- InAl2N3 [P3m1], uniaxial [0001] strain of -2%: r2SCAN meta-GGA V/N 11.9 A^3/atom
- indium monosulfide (InS) [Pnnm]: GGA-PBEsol (remark: doubtful: it relaxed to a cell whose proportions differ from the given one's by over 8%) V/N 23.1 A^3/atom; vs experiment: volume = 23.29 Å³/atom (diffraction)